At the hybrid DFT (HSE06) level, BiYO3 [#148] shows a computed Eg^dir of 3.884 eV. Measurements on BiYO3 (defective fluorite-type cubic, Fm-3m) find a smallest direct gap of 3.6 eV (film, spectroscopic ellipsometry and optical transmission).
According to hybrid DFT (HSE06), MgTi2Pd3 [P4/mmm] has a computed energy band gap of 0.0 eV.